Calculated properties

PBE run on Ge3N4 in I-43d, neutral v_N, simulation box of 28 atoms finished: computed energy separation between the highest filled and lowest empty states = 0.000 eV
LAK run on GeSi15 in Cm, neutral v_Si (site 14 of 15), simulation box of 48 atoms (remark: doubtful: the moment doesn't fit the electron count, so bands are partly filled on this k-mesh) finished: cell spin magnetic moment = 1 Bohr magnetons, largest atomic spin magnetic moment = 0.240 Bohr magnetons
r2SCAN run on B2Ta3 in P4/mbm, neutral C_i, 30-atom simulation cell, B-rich chemical potentials (remark: doubtful: it includes the strain energy of another functional's geometry) finished: defect formation energy = 1.71 eV
PBE run on As2GaIn3P2 in P-4m2, Sn_Ga, 1 out of 4 finished: unit cell dimension a = 4.246 Å, cell length c = 11.97 Å, ⟨d⟩ from the doped site to its 4 NNs = 2.690 Å, relative change in volume per atom = 2.245 %
r2SCAN run on MoS2Te2Ti in P3m1, Bi_Ti, 1 out of 4 (remark: doubtful: it includes the strain energy of another functional's geometry) finished: substitution energy E_sub = 4.30 eV
HSE06 run on GeSeSnTe (010) surface in Cm, 10.4 Å thick film finished: ionisation energy = 4.76 eV
PBEsol run on NbP4Ta3 in C2 finished: mass per unit volume = 10.19 g/cm3, mean nearest-neighbor separation = 2.512 Å, unit cell dimension a = 4.683 Å, b-axis length = 11.29 Å, cell length c = 4.683 Å, angle β between the conventional lattice vectors a and c = 90.08 deg
PET-OMAD-S (machine-learned potential) run on Au5Li2 (100) surface in C2/m, 14.0 Å thick film finished: surface energy per unit area = 0.88 J/m²
PBE run on Rb4Se4Ti in P-43m, neutral Rb_i, simulation box of 36 atoms (remark: doubtful) finished: cell spin magnetic moment = 0.250 Bohr magnetons, largest atomic spin magnetic moment = 0.054 Bohr magnetons
PET-OMat-S (machine-learned potential) run on IrLaSi3 in I4mm, Ge_Si (5-fold site), 1 out of 15 finished: substitution energy E_sub = 0.21 eV
PBEsol run on Al3SnTiW in Fdd2 finished: computed electronic band gap = 0.00 eV
HSE06@PBE run on GaS in P-6m2, sheet, number of layers: 2 finished: computed electronic band gap = 2.82 eV [experimental value: GaS (2H hexagonal, P63/mmc): band gap = 2.7 eV (few layers, 5 layers, spectroscopic imaging ellipsometry)]